compound	symmetry	system	functional	calculated band gap E_g [eV]	measured
H5NI2	Imm2	-	HSE06+D3	4.64	-
iron disilicide	P4_2/mnm	constrained to the FeGe2 lattice	evGW0@r2SCAN	1.00	unstrained FeSi2 (beta (orthorhombic), Cmce): band gap 0.81 eV (single crystal, 4 K, optical transmission)
Al6Si5	R-3c	on the lattice of Al6Ge5	evGW0@r2SCAN	0.84	-
MgTe	F-43m	-1% uniaxial strain along [110]	r²SCAN	3.07	unstrained MgTe (F-43m): band gap 3.6 eV
zirconium titanium vanadium oxide Zr2Ti3VO2	Imm2	-	HSE06	0.00	-
NbRuAs	F-43m	-	HSE12s	1.11	-
germylene	P4_32_12	-	HISS	1.90	-
V-Cr compound V2Cr3	I4/mmm	biaxially strained by +0.5% in the (110) plane	LDA	0.00	-